DFT results

1. BaSrAg2P2 in P-3m1, -3.6% biaxial strain in the (0001) plane, other dimensions held: N12 (remark: without LO-TO splitting) highest zone-center phonon 303 cm-1
2. ZrCo2Zn in I4/mmm, No. 139, on the lattice of VCo2Zn: PET-OMat-S (machine-learned potential) (remark: without LO-TO splitting) highest zone-center phonon 293 cm-1
3. ordered In0.5Al0.5P0.5Sb0.5 in R3m, No. 160, -1.2% biaxial strain in the (0001) plane: GGA-PBEsol (remark: without LO-TO splitting) highest zone-center phonon 351 cm-1
4. D022 TaNi3 in I4/mmm: EAM (force field) (remark: without LO-TO splitting) highest zone-center phonon 293 cm-1
5. Ta2Ge in I4/mmm, on the lattice of Ta2Sn: SOGGA (remark: without LO-TO splitting) highest zone-center phonon 157 cm-1
6. TiAgAl6 in P4/mmm: PET-OMAD-S (machine-learned potential) (remark: without LO-TO splitting) highest zone-center phonon 341 cm-1
7. Ti3Ru in Cmcm, No. 63: GGA-PBEsol (remark: without LO-TO splitting) highest zone-center phonon 308 cm-1
8. Ga2AlN2As in P3m1, No. 156, at 4 GPa: r²SCAN (remark: without LO-TO splitting) highest zone-center phonon 728 cm-1
9. BaCaHf2O6 in Imm2: MACE-MPA-0 (machine-learned potential) (remark: without LO-TO splitting) highest zone-center phonon 764 cm-1
10. delafossite PdCoO2, -1.2% biaxial strain in the (0001) plane: GGA-PBEsol (remark: without LO-TO splitting) highest zone-center phonon 688 cm-1 [experimental value: unstrained PdCoO2 (delafossite, R-3m): highest zone-centre phonon = 730 cm⁻¹ (single crystal)]
11. BaCaMo4O8 in Amm2, +3.6% uniaxial strain along [001], other dimensions held: GGA-PBEsol (remark: without LO-TO splitting) highest zone-center phonon 594 cm-1
12. Nb6VPt in Pm-3, No. 200: GGA-PBEsol (remark: without LO-TO splitting) highest zone-center phonon 274 cm-1
13. Ba2Ag in I4/mmm, No. 139: GGA-PBEsol (remark: without LO-TO splitting) highest zone-center phonon 93 cm-1
14. Al3P2As in I-4m2: DFT-LDA (remark: without LO-TO splitting) highest zone-center phonon 443 cm-1
15. PbSe in P63/mmc, No. 194: r²SCAN (remark: without LO-TO splitting) highest zone-center phonon 147 cm-1
16. Ca2SrHf2O7 in I4/mmm: r²SCAN (remark: without LO-TO splitting) highest zone-center phonon 761 cm-1
17. Ca2Au in I4/mmm: GGA-PBEsol (remark: without LO-TO splitting) highest zone-center phonon 198 cm-1
18. Co2Si in Fm-3m, No. 225, -2% biaxial strain in the (001) plane: GGA-PBEsol (remark: without LO-TO splitting) highest zone-center phonon 453 cm-1
19. LT-ZrMo2O8, +1% uniaxial strain along [010]: r²SCAN (remark: without LO-TO splitting) highest zone-center phonon 1014 cm-1
20. InSiP in R3m, No. 160: GGA-PBEsol (remark: without LO-TO splitting) highest zone-center phonon 461 cm-1
21. InAl4N2P3 in R3m, +2% biaxial strain in the (10-10) plane: SevenNet-l3i5 (machine-learned potential) (remark: without LO-TO splitting) highest zone-center phonon 644 cm-1
22. ordered BaMgSe0.5S1.5 in Pmm2, No. 25, +1% uniaxial strain along [001]: GGA-PBEsol (remark: without LO-TO splitting) highest zone-center phonon 346 cm-1
23. Ti6PdSn in Pm-3, No. 200: GGA-PBEsol (remark: without LO-TO splitting) highest zone-center phonon 316 cm-1
24. Li2NiO2 in P-3m1: CHGNet 0.3.0 (machine-learned potential) (remark: without LO-TO splitting) highest zone-center phonon 486 cm-1
25. 15R-SiC in R3m, No. 160, +0.8% biaxial strain in the (11-20) plane: Tersoff (force field) (remark: without LO-TO splitting) highest zone-center phonon 985 cm-1 [experimental value: unstrained SiC (15R, R3m): highest zone-centre phonon = 965 cm⁻¹ (Raman)]
26. BiSbTe5 in Cm, No. 8, -3% uniaxial strain along [010], other dimensions held: r2SCAN+D3(BJ) (remark: without LO-TO splitting) highest zone-center phonon 183 cm-1
27. Nb2V3Fe in R-3m, No. 166, +3% biaxial strain in the (0001) plane: SevenNet-l3i5 (machine-learned potential) (remark: without LO-TO splitting) highest zone-center phonon 359 cm-1
28. Ba2Sb2O5 in P21/c, No. 14: MACE-MPA-0+D3(BJ) (machine-learned potential) (remark: without LO-TO splitting) highest zone-center phonon 623 cm-1
29. Ba2HfPdO6 in Fm-3m, No. 225: GGA-PBEsol (remark: without LO-TO splitting) highest zone-center phonon 767 cm-1
30. Ti2GaB6 in R-3m, No. 166: GGA-PBEsol (remark: without LO-TO splitting) highest zone-center phonon 940 cm-1
31. HfZnGa2 in P4/mmm, No. 123: MACE-MPA-0 (machine-learned potential) (remark: without LO-TO splitting) highest zone-center phonon 191 cm-1
32. KTlGeCl6 in F-43m: vdW-DF (remark: without LO-TO splitting) highest zone-center phonon 276 cm-1